compound & space group & functional & result & experimental value \\
\hline
Ag3Au4Al2 intermetallic & C2/m, monoclinic & r2SCAN & interband contribution to ε2 at 3 eV 7.4; interband contribution to ε2 at 5 eV 3.8 & - \\
InRu2O6 & P-3m1 & r2SCAN & shear modulus 72.1 GPa; Young modulus 185 GPa; Poisson's ratio (μ) 0.28; D_calc 6.32 g/cm3; hydrostatic bulk modulus 128 GPa; elastic anisotropy index Aᵁ 0.75 & - \\
barium neptunium plutonium oxide Ba4NpPu3O12 & R-3, rhombohedral & r2SCAN+U & formation energy -3.38 eV per atom & - \\
lanthanum beryllium gallium oxide La2BeGa2O7 & P-42_1m, tetragonal & HSE06 & calculated Eg^dir 5.50 eV; bandgap calculated with spin–orbit coupling (SOC) 5.48 eV & - \\
Sr2RhPdBi2 & Ibam & r2SCAN+rVV10 & Fermi-level density of states g(EF) in the presence of SOC 0.71 per eV per atom & - \\
C10H7BrN2 & P2_1/c, monoclinic & r2SCAN+rVV10 shifted to the HSE06 gap & absorption threshold for vertical transitions at α = 1 μm⁻¹ 4.09 eV; calculated absorption onset relative to the band gap 0.07 eV; absorption threshold for vertical transitions at α = 10 μm⁻¹ 4.33 eV; direct contribution to the absorption coefficient at 589 nm 0.00 per μm; ideal solar cell efficiency for a 0.5 μm thick absorber with direct absorption only 0.0 % & - \\
Mg2Ag3Ga3 intermetallic & Pmmm, orthorhombic & r2SCAN & dip position in the reflection spectrum 610 nm; reflectivity at the bottom of the spectral dip 71 % & - \\
TaVRu2Sb2 & Pm & r2SCAN & n(Sb 5s) per atom summed over filled states 1.5; centre of gravity of the occupied Sb 5s states with respect to the top of the valence band -10.17 eV; n(Sb 5p) per atom summed over filled states 3.5; centre of gravity of the occupied Sb 5p states with respect to the top of the valence band -3.70 eV & - \\
lithium europium silicide LiEu2Si3 & C2/m, monoclinic & r2SCAN & mean Bader atomic volume of lithium 3.7 Å3; mean Bader atomic volume of europium 21.0 Å3; mean Bader atomic volume of silicon 28.1 Å3 & - \\
TiNiFrOF5 & Imma, orthorhombic & r2SCAN+U & n(Ni 3d) per atom summed over filled states 8.1; centre of gravity of the occupied Ni 3d states with respect to the top of the valence band -1.71 eV; n(Ti 3d) per atom summed over filled states 1.8; centre of gravity of the occupied Ti 3d states with respect to the top of the valence band -3.24 eV; n(O 2p) per atom summed over filled states 4.9; centre of gravity of the occupied O 2p states with respect to the top of the valence band -1.06 eV & - \\
Sc2BaGe3O10 & P2_1/m, monoclinic & r2SCAN & shear modulus 46.8 GPa; Young modulus 120 GPa; Poisson's ratio (μ) 0.29; D_calc 4.73 g/cm3; hydrostatic bulk modulus 88.3 GPa; elastic anisotropy index Aᵁ 0.87 & - \\
NbTeBr3 & P2/c, monoclinic & r2SCAN+rVV10 & electron DOS mass mde 2.0 m₀; effective density of states in the conduction band at 300 K 6.9e+19 per cm³; splitting between the lowest and second-lowest conduction bands 0.26 eV; hole effective mass mp* 2.2 m₀; DOS effective mass m*_DOS (holes) 3.5 m₀; effective density of states in the valence band at 300 K 1.6e+20 per cm³ & - \\
yttrium rhodium silver boride Y2Rh5AgB2 & P4/mbm, tetragonal & r2SCAN & magnitude of CQ(B) 0.451 MHz; highest zero-field quadrupole resonance frequency of the B nuclei 0.237 MHz & - \\
farringtonite Mg3(PO4)2 & P21/c & r2SCAN & slope of Eg versus pressure 63.0 meV/GPa; calculated volume deformation potential of the band gap aV -4.84 eV; calculated direct-gap volume deformation potential aV -4.92 eV; hydrostatic bulk modulus 76.9 GPa & bulk modulus 81.6 GPa (chopinite (Mg-sarcopside), Mg3(PO4)2-II, powder, 300 K, synchrotron energy-dispersive XRD) \\
yttrium iridium germanide Y4Ir3Ge & Pmm2, orthorhombic & r2SCAN & n(Ge 4p) per atom summed over filled states 3.1; EF-referenced center of mass of the occupied Ge 4p partial DOS -2.70 eV & - \\
Fe3Ga4 intermetallic & C2/m, monoclinic & r2SCAN & d ln M/d ln V 0.90; hydrostatic bulk modulus 124 GPa & - \\